{"compound": "KAsF₆", "space_group": "R3̄", "method": "r2SCAN meta-GGA", "electron effective mass m* [m_0]": 0.89}
{"compound": "CoCuAl2", "space_group": "P4/mmm", "method": "DFT (PBEsol)", "K_0 [GPa]": 158}
{"compound": "AlLaSrO₄", "space_group": "I4mm", "method": "r²SCAN+rVV10", "computed band gap [eV]": 3.48}
{"compound": "In₂PAs", "space_group": "Pmn2₁", "method": "HSE06 hybrid DFT", "computed direct gap E_g,dir [eV]": 0.871}
{"compound": "hcp Fe", "space_group": "P63/mmc", "system": "+2.25% biaxial strain in the (10-10) plane", "method": "SevenNet-0 (machine-learned potential)", "min. optical phonon freq. at Γ (imag. as negative) [cm^-1]": 111.0}
{"compound": "diamond (C)", "system": "uniaxial [110] strain of -0.5%", "method": "GFN1-xTB (tight binding)", "energy relative to the unstrained structure [meV/atom]": 0.525, "uniaxial stress σ (positive in tension) [GPa]": -6.057}
{"compound": "Al₂O₃", "space_group": "R3m", "system": "+2.4% strain along [0001], no Poisson relaxation", "method": "DFT (PBEsol)", "electron effective mass m* [m_0]": 0.36}
{"compound": "CuFe", "space_group": "I4₁/amd", "experiment": "Fe0.5Cu0.5 (alloy, Fm-3m): ordered moment = 2.35 μB (for Fe, low-temperature saturation magnetization)", "method": "DFT (PBEsol)", "mean density of states in a window of roughly ±0.2 eV centred on E_F [states/eV per atom]": 0.893, "average v_F [10⁵ m/s]": 3.091, "DOS spin polarization near E_F [%]": -55.88, "maximum spin magnetic moment on a single atom [Bohr magnetons]": 2.448}
{"compound": "Cd₃SSeTe", "space_group": "Cc", "method": "Stillinger-Weber (force field)", "average volume per atom [Å3/atom]": 28.6}
{"compound": "CrNbO4", "space_group": "Cmmm", "experiment": "CrNbO4 (alloy, P42/mnm): shear modulus = 100 GPa, Young's modulus = 253 GPa", "method": "MACE-MPA-0 (machine-learned potential)", "G_H [GPa]": 90.36, "Hill Young's modulus E_H [GPa]": 237.1, "Poisson's ratio from the Hill-averaged bulk and shear moduli": 0.312, "longitudinal wave speed c_L in a polycrystal [km s⁻¹]": 8.056, "isotropic aggregate V_S [km s⁻¹]": 4.211, "θ_D^el [K]": 624.2}
{"compound": "GeSi₂N₄", "space_group": "Cc", "system": "uniaxial [001] strain of -2%", "method": "DFT (PBEsol)", "average volume per atom [Å3/atom]": 10.0}
{"compound": "CuAu-type InCuS₂", "experiment": "InCuS2 (chalcopyrite, I-42d): band gap = 1.5 eV", "method": "HSE03", "computed direct gap E_g,dir [eV]": 0.934}
{"compound": "WRuO4", "space_group": "Cmmm", "system": "+2% biaxial strain in the (010) plane", "method": "PET-MAD-S 1.6 (machine-learned potential)", "energy relative to the unstrained structure [meV/atom]": 14.45, "mean in-plane stress σ_∥ (positive = tensile) [GPa]": 10.29}
{"compound": "Sn₄S₇Se", "space_group": "Pm", "system": "uniaxial [100] strain of -3%", "method": "PBE+D3(BJ)", "energy relative to the unstrained structure [meV/atom]": 7.533, "uniaxial stress σ (positive in tension) [GPa]": -3.482}
{"compound": "MoWTa", "space_group": "Fmm2", "system": "+0.8% equibiaxial strain in (001)", "method": "EAM (force field)", "average volume per atom [Å3/atom]": 16.5}
{"compound": "GaInTe₂", "space_group": "I222", "system": "-4.5% equibiaxial strain in (001)", "method": "HSEsol", "computed direct gap E_g,dir [eV]": 0.331}